Calculations on a (110) film of AuPt (thickness ≈ 8 Å) with GGA-PBE yield a N(E) within ~0.2 eV of E_F of 0.874 states/eV per atom.
With GGA-PBEsol, we obtain for PdNiSi2 in Pmm2 a N(E) within ~0.2 eV of E_F of 0.286 states/eV per atom and an average band velocity magnitude at E_F of 6.154 10⁵ m/s.
Calculations on MgCuAl2 in Cmcm with r²SCAN yield a N(E) within ~0.2 eV of E_F of 0.272 states/eV per atom.
Calculations on the (010) surface of YIrC2 in Amm2 (11.6 Å film) with optB88-vdW yield a N(E) within ~0.2 eV of E_F of 0.177 states/eV per atom.
Calculations on fcc palladium(110) surface (film thickness 6.9 Å) with LDA (remark: doubtful: the average over energy may be far from the value at the Fermi level itself, and can even change the other way) yield a N(E) within ~0.2 eV of E_F of 2.188 states/eV per atom.
With LDA, we obtain for CsMn2P2 in I4/mmm a N(E) within ~0.2 eV of E_F of 0.736 states/eV per atom, a near-E_F spin polarization of -64.50 % and a maximum atom-resolved spin moment of 1.662 Bohr magnetons. Experiment gives it an ordered moment of 2.94 μB (for Mn, 3.5 K, neutron powder diffraction).
With GGA-PBE, we obtain for Fe3Co2Ni in Cmmm a N(E) within ~0.2 eV of E_F of 0.878 states/eV per atom, a near-E_F spin polarization of -70.78 % and a maximum atom-resolved spin moment of 2.774 Bohr magnetons.
Calculations on PdAuSn8 in C222 with GGA-PBEsol (remark: doubtful) yield a N(E) within ~0.2 eV of E_F of 0.421 states/eV per atom.
With GGA-PBE, we obtain for TaNb2CN2(001) surface in Immm (film thickness 18.9 Å) (remark: doubtful) a N(E) within ~0.2 eV of E_F of 0.442 states/eV per atom.
With GGA-PBEsol, we obtain for the (100) surface of WMoSi4 in Cmmm (6.7 Å film) a N(E) within ~0.2 eV of E_F of 0.615 states/eV per atom.
Calculations on FeB-type zirconium monogermanide(001) surface (film thickness 10.8 Å) with LDA yield a N(E) within ~0.2 eV of E_F of 0.508 states/eV per atom.
Calculations on Ta2NbCN2 in Amm2 with GGA-PBEsol yield a N(E) within ~0.2 eV of E_F of 0.231 states/eV per atom.
With r²SCAN, we obtain for LaAu2(10-11) surface in P6/mmm (film thickness 5.4 Å) a N(E) within ~0.2 eV of E_F of 0.631 states/eV per atom.
Calculations on the (110) surface of δ-TiH2 in Fm-3m (9.3 Å film) with GGA-PBEsol yield a N(E) within ~0.2 eV of E_F of 0.556 states/eV per atom.
With r²SCAN, we obtain for GdRuPdSi2(100) surface in I-4m2 (film thickness 8.2 Å) (remark: doubtful) a N(E) within ~0.2 eV of E_F of 0.528 states/eV per atom.
With r2SCAN+SOC, we obtain for alpha-ThSi2-type lanthanum disilicide(100) surface in I41/amd (film thickness 8.5 Å) (remark: doubtful) a N(E) within ~0.2 eV of E_F of 0.648 states/eV per atom.